Task: estimate the GW (G0W0 from PBE) result for rutile-type calcium dibromide.
Answer: theoretical band gap 6.6 eV

Task: estimate the revPBE result for NaAgO (space group P4/mmm) (P = 2.5 GPa).
Answer: theoretical band gap 0.0 eV

Task: estimate the PBE+D4 result for Al2B2N3As (space group R3m).
Answer: theoretical band gap 0.0 eV

Task: estimate the GW (G0W0 from PBE) result for SnKSb (space group P63mc).
Answer: theoretical band gap 0.4 eV
Measurements on it find a band gap of 0.54 eV (powder, diffuse reflectance).

Task: estimate the GW (G0W0 from PBE) result for cubic HfO2 (space group Fm-3m).
Answer: theoretical band gap 5.4 eV
As measured, HfO2 (monoclinic, P21/c) has a band gap of 5.8 eV.

Task: estimate the DFT-PBEsol result for MgZnSi2As4 (space group I-4) (-3.6% uniaxial strain along [110]).
Answer: theoretical band gap 1.0 eV

Q: What does GW (G0W0 from LDA) give for t-zirconium oxide (P = 3 GPa)?
A: The theoretical band gap is 5.8 eV.
Experimentally, ZrO2 (tetragonal, P42/nmc) at ambient pressure has a band gap of 5.8 eV.

Q: What does DFT (LDA) give for a sheet of NbS2 (-3% uniaxial strain in its plane, at right angles to a shortest lattice vector)?
A: The theoretical band gap is 0.0 eV.

Q: What does hybrid DFT (HSE06) give for geikielite (MgTiO3) (space group R-3)?
A: The theoretical band gap is 5.4 eV.
In experiments on MgTiO3 (R-3), the band gap is 3.7 eV (geikielite).

Q: What does DFT (LDA) give for ZrSnSe4 (space group P-3m1) (-1.2% biaxial strain in the (0001) plane) (remark: doubtful: the gap is so narrow that the bands may be crossed or inverted)?
A: The theoretical band gap is 0.0 eV.

Task: estimate the r2SCAN+rVV10 result for PbLi2GeS4 (space group P-421m).
Answer: theoretical band gap 0.0 eV
In experiments on PbLi2GeS4 (tetragonal, I-42m), the band gap is 2.41 eV.

Task: estimate the DFT-PBEsol result for ZrTaSiGe (space group Pmm2) (+0.5% biaxial strain in the (010) plane).
Answer: theoretical band gap 0.0 eV